First-principles data

formula	symmetry	system	method	remark	result	measured
AlCl3	-	two-dimensional structure, biaxially strained in plane by +3%	PBE	-	ionization energy 8.09 eV	-
PdNi	R-3m, rhombohedral	-	EAM (force field)	-	volume 13.2 Å³ per atom	-
Li4BaMgSi2	Pmm2, orthorhombic	-	r2SCAN	-	density of states within about 0.2 eV of the Fermi level 0.123 states/eV per atom	-
SnGeSi2O8	Imm2, orthorhombic	uniaxially strained by +1.5% along [010]	optB88-vdW	-	computed smallest direct gap 2.159 eV	-
AlSb	-	biaxially strained by -1.5% in the (001) plane	r²SCAN+rVV10	-	volume 28.9 Å³ per atom	unstrained AlSb (F-43m): volume = 28.86 Å³/atom (diffraction)
ordered In0.5Ga0.5Te	P4/ncc, tetragonal	-	rev-vdW-DF2	-	density 6.085 g/cm³; mean distance to the nearest neighbour 2.861 Å; lattice constant a 8.405 Å; lattice constant c 6.794 Å; shortest distance from Ga to another atom 2.682 Å	-
Ge5C7	Cm, monoclinic	external pressure of 6 GPa	LDA	-	density of states within about 0.4 eV of the Fermi level 0.141 states/eV per atom	-
InBN2	R3m, rhombohedral	-	r2SCAN	-	hole mass (harmonic mean over directions) 0.362 m_e	-
Sc2InAl3N6	Amm2, orthorhombic	-	PBE	-	density 4.905 g/cm³; mean distance to the nearest neighbour 2.059 Å; lattice constant a 4.398 Å; lattice constant b 4.403 Å; lattice constant c 12.93 Å; mean distance from the Al site to its 6 nearest neighbours 2.156 Å	-
HfTi2N3	P-3m1	+0.8% biaxial strain in the (11-20) plane	PBEsol	-	volume 10.1 Å³ per atom	-
Mg2SnSiN4	C2, monoclinic	biaxially strained by +1.2% in the (001) plane	r2SCAN	-	lattice constant a 10.19 Å; lattice constant b 4.758 Å; lattice constant c 9.186 Å; density 4.237 g/cm³; mean distance to the nearest neighbour 1.899 Å; shortest distance from Mg to its first shell of neighbours 2.069 Å	-
ZrCrO5	Pm, monoclinic	-	PET-MAD-S 1.6 (machine-learned potential)	-	lowest optical phonon at the zone centre (negative if imaginary) -569.8 cm⁻¹	-
Na3ClI2	P-3m1, trigonal	biaxially strained by +1.5% in the (0001) plane	HSE06@PBE	-	computed band gap 4.23 eV	-
CaPbRu2O6	I-42m, tetragonal	-	LDA	-	density of states within about 0.2 eV of the Fermi level 0.768 states/eV per atom; spin polarisation near the Fermi level -25.62 %; largest spin moment on one atom 0.295 μB	-
CSi3O8	C2, monoclinic	-	MACE-MPA-0+D3(BJ) (machine-learned potential)	-	volume 11.6 Å³ per atom	-
Hf3NbC2N2	Cm, monoclinic	uniaxially strained by -1.5% along [001]	PBE	-	volume 11.8 Å³ per atom	-
In2B2PSb3	P3m1, trigonal	-	PBEsol	-	formation energy 0.31 eV per atom	-
Ta3Ru5B2	P4/mbm, tetragonal	uniaxially strained by -2.4% along [110]	PBE	doubtful	energy relative to the unstrained cell 10.25 meV/atom	-
Li2InSn	Fm-3m, cubic	external pressure of 2 GPa	PBEsol	-	volume 18.2 Å³ per atom	-
Ge2Ga2Te5	R3m, rhombohedral	-	rev-vdW-DF2	-	volume 27.3 Å³ per atom	-
YGa3Te4	I422	-	SevenNet-0 (machine-learned potential)	-	lowest optical phonon at the zone centre (negative if imaginary) -48.72 cm⁻¹	-
MgZnGeSb2	P-6m2, hexagonal	-	LDA	-	density of states within about 0.2 eV of the Fermi level 0.378 states/eV per atom	-
ordered NiGe0.25Si0.75	R3, rhombohedral	biaxially strained by +0.5% in the (0001) plane	r2SCAN	-	volume 11.6 Å³ per atom	-
BaAl2HfO6	P2_1/m, monoclinic	-	PBE	-	hole mass (harmonic mean over directions) 1.462 m_e	-
Al3PAs2	I-4m2	-	r²SCAN+rVV10	-	elastic Debye temperature 444.9 K	-
SnHfO4	Cmmm, orthorhombic	-	PET-MAD-S 1.6 (machine-learned potential)	without LO-TO splitting	highest zone-center phonon 777 cm⁻¹	-
Ti3V3GeSi2	P-62m, hexagonal	-	PBE	-	density 5.296 g/cm³; mean distance to the nearest neighbour 2.538 Å; lattice constant a 6.730 Å; lattice constant c 3.399 Å; mean distance from the V site to its 12 nearest neighbours 2.790 Å	-
Ru2Cu3	R-3m	-0.5% biaxial strain in the (0001) plane	PBEsol	-	strain normal to the (0001) plane 0.358 %	-
LiAgF4	P21/c	+1.5% uniaxial strain along [100]	r2SCAN	-	computed smallest direct gap 2.015 eV	-
ordered Mg0.25Cd0.75O	Amm2, orthorhombic	-	LDA	doubtful: it includes the strain energy of another functional's geometry	formation energy -1.60 eV per atom	-
Zn6SeTe5	Cm, monoclinic	-	PET-MAD-S 1.6 (machine-learned potential)	without LO-TO splitting	highest zone-center phonon 200 cm⁻¹	-
cubic LaAlO3	-	biaxially strained by -2.25% in the (001) plane	PBEsol	-	energy relative to the unstrained cell 15.05 meV/atom; mean in-plane stress, positive in tension -10.13 GPa	-